Bi2Pb2Pt3La2 (P-4m2, No. 115) was studied in r²SCAN+rVV10, where its volume equals 26.8 Å3/atom. Mn2GdNa3O6 (P-1, No. 2) was studied in r²SCAN+U+rVV10, where its volume equals 11.9 Å3/atom. Within r2SCAN, Ti3La2Tl2O10 (C2/m, No. 12) is found to have a volume of 13.9 Å3/atom. Pt3CdO6 (Cmmm, No. 65) was studied in r²SCAN+rVV10, where its volume equals 11.6 Å3/atom. Cu3Cs3Sb2 (R-3m, No. 166) was studied in r2SCAN, where its volume equals 35.0 Å3/atom. Within r2SCAN, CdAg (Fd-3m, No. 227) is found to have a volume of 18.8 Å3/atom. Experiment gives CdAg (Pm-3m) a volume of 18.46 Å³/atom (diffraction). Within r²SCAN+rVV10, BrF (Cmc21, No. 36) is found to have a volume of 22.4 Å3/atom. TiCs2Br6 (Fm-3m, No. 225) was studied in rev-vdW-DF2, where its volume equals 33.4 Å3/atom. Within r²SCAN+rVV10, Pb2K2TeSe2 (Fdd2, No. 43) is found to have a volume of 32.2 Å3/atom. Within r²SCAN+rVV10, HfTi2N3Cl3 (Aea2) is found to have a volume of 18.6 Å3/atom. Within PBE, MgNa2Ge (Cmcm, No. 63) is found to have a volume of 26.8 Å3/atom. TiK2As2 (Ibam, No. 72) was studied in PBE, where its volume equals 32.1 Å3/atom. Within r2SCAN, BaNd2MnS5 (I4/mcm) is found to have a volume of 23.9 Å3/atom. In experiments on BaNd2MnS5 (I4/mcm), the volume is 23.64 Å³/atom (diffraction). Within r²SCAN+rVV10, TaBr5 (C2/m) is found to have a volume of 31.2 Å3/atom. Within PBEsol, NbSn2ScO6 (Imm2, No. 44) is found to have a volume of 13.8 Å3/atom. CuLuO2 (R-3m, No. 166) was studied in r2SCAN, where its volume equals 14.5 Å3/atom. Within r²SCAN+D4, BiGeTe3 (P21/c, No. 14) is found to have a volume of 33.5 Å3/atom. Within r2SCAN, CdCs2Te2 (Ibam, No. 72) is found to have a volume of 46.5 Å3/atom. Within r²SCAN+U, Cr3O8 (P-1) is found to have a volume of 13.7 Å3/atom. Rb2PH2 (Cm, No. 8) was studied in r2SCAN, where its volume equals 26.8 Å3/atom. Within r2SCAN, AgCsCl2 (Pa-3, No. 205) is found to have a volume of 38.1 Å3/atom. Experiment gives AgCsCl2 (Cmcm) a volume of 29.84 Å³/atom (diffraction). Within r2SCAN, GdAg4Ge2 (Cmmm) is found to have a volume of 19.1 Å3/atom. Cs2AgBiCl6 double perovskite (Fm-3m) was studied in PBE, where its volume equals 32.9 Å3/atom. When it is measured, the volume is 31.43 Å³/atom (293 K, diffraction). Within r2SCAN, Sn3Au5Gd4 (P-43m, No. 215) is found to have a volume of 25.5 Å3/atom.